Calculated properties

Formula; Space group; System; Method; Remark; Theoretical Eg [eV]; measured
β-tin nitride; -; started as P63; HSEsol; -; 1.30; Sn3N4 (γ, spinel, Fd-3m): band gap = 1.55 eV
Pb₃Ti₂SnO₉; P4mm, No. 99; +0.75% biaxial strain in the (001) plane; HSE06; -; 2.90; -
Sr₂InSbO₆; P4/mmm, No. 123; on the lattice of Ba2InSbO6; HSE06; doubtful: the step to a band edge, which was taken from another method's bands, may not hold here; 1.17; Sr2InSbO6 (P21/c): optical gap = 4.0 eV (roughly, leaving aside a weak absorption at lower energies, at room temperature, by diffuse reflectance, on a powder)
Y4S3Te3; R3m; -; PBE+D3(BJ); -; 0.27; -
cubic K₂AgSbCl₆; -; -; PBE; -; 1.17; -
CaZn₂P₂; P-3m1, No. 164; -3% uniaxial strain along [0001]; HSE06@PBE; -; 1.33; -
Ga2TeSe; -; sheet, +2% uniaxial strain along a shortest lattice vector, other dimensions held; HSE06@PBE; -; 1.75; -
ordered Ta₀.₂₅Nb₀.₇₅N; Pm, No. 6; +0.5% uniaxial strain along [010]; r2SCAN; -; 0.00; -
AlB3N4; Pmm2; at 1.5 GPa; HSE06@PBE; -; 3.72; -
SiHfCN; P4/mmm; -; r2SCAN; -; 0.00; -
zinc blende Si₀.₅Ge₀.₅; -; -; HSE06; -; 1.12; Si0.5Ge0.5 (alloy, amorphous): optical gap = 1.43 eV (film, hydrogenated a-Si,Ge:H, about 50 at.% Ge, magnetron sputtered, Tauc plot)
ordered W₀.₂₅Mo₀.₇₅Te₂; P-6m2, No. 187; -; LDA; -; 0.70; -
SrCaGaTaO₆; I-4, No. 82; -; HSE06@PBE; -; 6.12; -
WRu₄Ir; Amm2, No. 38; -; PBE; -; 0.00; -
matlockite-type PbFI; -; -; SCAN; -; 2.51; -
Na₃AsP₂H₁₈; P-3m1, No. 164; -; revPBE+D3; doubtful: the gap is so narrow that the bands may be crossed or inverted; 0.11; -
YScAl2N4; Pmm2; -2.25% biaxial strain in the (100) plane; PW91; -; 0.80; -
laffittite (AgHgAsS₃); -; -; PBE; -; 1.19; optical gap = 1.9 eV (at an unstated temperature)
ordered In₀.₄Al₀.₆P₀.₄As₀.₆; Cm, No. 8; +2.4% uniaxial strain along [001]; PBE; -; 0.90; -
Hg₂PCl; R3m, No. 160; -; PBE+D3(BJ); -; 0.00; -
Ba2FeTaO6; P4/mmm; -3% biaxial strain in the (001) plane; rev-vdW-DF2+U; not the ground state; 0.00; -
ordered Ge₁.₅Si₁.₅N₄; C2, No. 5; -; PBE; -; 3.00; -
Suzuki phase Li₆MgF₈; -; +1% biaxial strain in the (110) plane; HSE06@PBE; -; 10.59; -
YGaO₃; C2/m, No. 12; -; PBEsol; doubtful; 2.87; -